Calculated properties

According to r2SCAN+D4, lithium iodide (LiI) [I4/mmm] has a mean atomic volume of 28 Å³/atom. Experimentally, LiI (Fm-3m) has a volume of 27.00 Å³/atom (diffraction).